First-principles data

rhombohedral VMn₃Se₆ in R3̄, (0001) in-plane biaxial strain of -1.6%; r2SCAN meta-GGA; volume: 20.6 Å³ per atom
MnFe5CoGe in P2/m, P2/m order with 32% unlike pairs; r2SCAN meta-GGA; volume: 12.0 Å³ per atom
rhombohedral ZnHg₃S₄ in R3m; r2SCAN meta-GGA; formation energy: -0.36 eV per atom
rhombohedral BaMnS₂O₈ in R3̄; r2SCAN meta-GGA (remark: doubtful); hole mass (harmonic mean over directions): 3.758 m_e
Cs2AlGaC4O12 in P-1, +2% uniaxial strain along [100]; RS-DDH; calculated band gap: 7.93 eV
wolframite indium tantalate, (010) in-plane biaxial strain of -2%; r2SCAN meta-GGA; lattice constant a: 4.752 Å; lattice constant b: 5.937 Å; lattice constant c: 5.075 Å; density: 8.346 g/cm³; mean distance to the nearest neighbour: 1.957 Å; shortest distance from In to its first shell of neighbours: 2.119 Å [lab value: InTaO4 (wolframite, P2/c): a = 4.826, b = 5.775, c = 5.155 Å (powder XRD, on the paper's own axes)]
NaAc2OsSe6 in Fm-3m; DFT (PBEsol); formation energy: -0.88 eV per atom
trigonal InGa₅PSb₅ in P3m1; PET-OMat-S (machine-learned potential); elastic constant C44: 23.12 GPa; Poisson's ratio (Hill average): 0.255; Vickers hardness (empirical estimate): 3.897 GPa; longitudinal speed of sound in a polycrystal: 3.898 km/s; transverse speed of sound in a polycrystal: 2.234 km/s; elastic Debye temperature: 239.1 K
tetragonal Hf₂MnRh in P4/mmm; PBEsol+DMFT; largest lasting moment of a d shell in the paramagnet: 0.127 μB; largest instantaneous moment of a d shell: 1.739 μB; mass enhancement of the quasiparticles: 1.130
cubic ZrMo₃ in Fm3̄m, in the TiMo₃ lattice; DFT (PBEsol); elastic constant C44: 80.62 GPa; Poisson's ratio (Hill average): 0.346; longitudinal speed of sound in a polycrystal: 6.459 km/s; transverse speed of sound in a polycrystal: 3.131 km/s; elastic Debye temperature: 422.7 K
rhombohedral Y₂FeCo₃ in R3̄m; PET-OMat-S (machine-learned potential) (remark: without LO-TO splitting); highest zone-center phonon frequency: 246 cm⁻¹
bixbyite indium sesquioxide, (111) in-plane biaxial strain of +0.75%; r2SCAN meta-GGA; calculated band gap: 1.58 eV [lab value: unstrained In2O3 (Ia-3): band gap 2.8 eV (indirect)]